Computed values

1. monoclinic RuCoNi(100) surface (P2_1/m), 8.7 Å thick layer: DFT (PBEsol) net spin moment 0.7 μ_B/atom
2. hexagonal IrRhCu6 (P-6m2): r2SCAN meta-GGA a-axis lattice constant 5.183 angstrom, c-axis lattice parameter 4.194 angstrom
3. α-beryllium dibromide: SevenNet-l3i5+D3(BJ) (machine-learned potential) cell volume per atom 26 A^3/atom [experimental value: volume = 26.77 Å³/atom (diffraction)]
4. NbWS4 (Cm): DFT (PBEsol) DOS within ~0.2 eV of E_F 0.450 states/eV per atom
5. monoclinic ordered Hf0.5Ti0.5O2(100) surface (C2/m), 10.1 Å thick layer: DFT (PBE) VBM depth below vacuum 5.9 eV
6. rhombohedral GaAlAsSb (R3m): SevenNet-0 (machine-learned potential) C44 18.91 GPa, Poisson's ratio (Hill) 0.320, empirically predicted hardness H_V 3.044 GPa, longitudinal sound velocity v_l (polycrystalline) 4.103 km/s, transverse acoustic velocity v_T in polycrystalline form 2.114 km/s, elastic-constant Debye temperature T_D 234.9 K
7. rhombohedral SnGeSeTe(010) surface (R3m), 6.3 Å thick layer: optB88-vdW EA 4.4 eV
8. monoclinic zirconium oxide(010) surface, 10.5 Å thick layer: HSE06@PBE EA 1.3 eV [experimental value: ZrO2 (phase not stated): electron affinity = 2.07 eV]
9. monoclinic ordered SnS0.5Se0.5 (P2_1/m), 2D sheet, 2-layer-thick film: PBE+rVV10L EA 3.7 eV
10. tetragonal ZrNi4As2(001) surface (P4_2/mnm), 9.3 Å thick layer: DFT (PBEsol) DOS within ~0.2 eV of E_F 0.820 states/eV per atom
11. MgZn2O3, (010) film, about 15 Å thick ({110} on the underlying cubic axes), with Co for the outermost Zn: r2SCAN meta-GGA net spin moment 0.3 μ_B/atom
12. Ca2Pd2Ge (Fdd2), (100) surface, 9.9 Å film: DFT (PBE) DOS within ~0.2 eV of E_F 0.649 states/eV per atom
13. CsCl-type iron monoaluminide(110) surface, 6.2 Å thick layer: DFT-LDA net spin moment 0.7 μ_B/atom
14. In4Ga2TeSe5 (Cm): PBE+D4 (remark: doubtful: it includes the strain energy of another functional's geometry) formation energy -0.4 eV per atom
15. MoRu (P-6m2), (11-20) surface, 4.1 Å film: DFT-LDA work function Φ 4.4 eV
16. Sb8SeS11 (Pm): PBE+D3(BJ) electron band mass 0.48 m_e